Computed values

According to r2SCAN, Ti8VCr3Sn4 (space group P-43m) has a ρ of 6.38 g/cm^3, a crystal binding energy relative to isolated atoms of 4.38 eV per atom and a density of states at the Fermi level of 0.415 per eV per atom.
According to the learned potential PET-OMATPES, at its own relaxed structure and not DFT's, CaSc$_5$V$_3$ (space group P2$_1$/m) has a volume V after geometry optimisation with a machine-learned force field of 22.73 Å^3/atom, a MLIP formation energy (MLIP-relaxed structures) of 0.085 eV per atom and a machine-learned force field energy above the hull of competing phases at MLFF-optimised geometries of 85 meV per atom.
According to r²SCAN+U, Fe$_3$TiO$_6$ (space group Pna2$_1$) has a shear modulus μ of 65 GPa and a Young's modulus of 172 GPa.
According to r²SCAN+rVV10, Ba$_2$Zn$_2$Be$_2$Mn$_2$As$_2$Te$_5$ (space group I-4m2) has a V/N of 26 Å^3/atom.
According to r2SCAN, BaInAlSi (space group Pmn2$_1$) has a V/N of 27 Å^3/atom.
At the r²SCAN+rVV10 level, AlC$_3$N$_5$ (space group Pmmn) shows a ρ of 2.49 g/cm^3, an energy above the convex hull of competing phases of 209 meV per atom and a crystal binding energy relative to isolated atoms of 5.83 eV per atom.
According to r2SCAN, Ce$_3$EuErN$_5$ (space group P-3m1) has a formation energy per atom of -1.7 eV per atom.
According to r²SCAN+D4, orthorhombic bismuth(III) selenide (space group Pnma) has a V/N of 29 Å^3/atom. As measured, it has a volume of 28.11 Å³/atom (diffraction).
At the r2SCAN level, LaPtAu (space group P-62m) shows a ρ of 12.97 g/cm^3, a crystal binding energy relative to isolated atoms of 5.27 eV per atom and a density of states at the Fermi level of 0.529 per eV per atom.
At the r²SCAN+U level, the (310) surface of V2SiO4 (space group Fd-3m) shows a surface formation energy of 2.0 J m⁻².
At the r²SCAN+rVV10 level, MnCuZnP$_2$ (space group Cm) shows a V/N of 16 Å^3/atom.
At the r2SCAN level, Fe$_2$Ru$_3$RhSn$_2$ (space group I-42d) shows a bulk modulus B$_0$ of 216 GPa.
According to r²SCAN+rVV10, BiCu$_3$SnS$_4$ (space group Cm) has a formation energy per atom of -0.4 eV per atom.
At the r²SCAN+U level, Co$_2$Fe$_6$VO$_8$(PO$_4$)$_3$ (space group C2) shows a formation energy per atom of -2.0 eV per atom.
According to r2SCAN, Cs$_{36}$CrAg$_{17}$Bi$_{18}$ (space group P-1) has a calculated band gap E$_g$ of 0.8 eV.
At the r²SCAN+rVV10 level, Zn$_2$CrS$_4$ (space group Pnnm) shows a magnetization M of 0.3 Bohr magnetons per atom.